Simulation summary

PbFCl-type CeOCl(100) surface, 4.0 Å thick film by r²SCAN => computed band gap 0.86 eV [experiment: bulk CeOCl (P4/nmm): band gap 3.05 eV (optical)]